Simulation summary

CuCNS [P6_3mc]; B1WC; theoretical band gap 3.5 eV; vs expt.: band gap = 3.6 eV
AlAgPd2 [P4/mmm]; DFT-r2SCAN; theoretical band gap 0.0 eV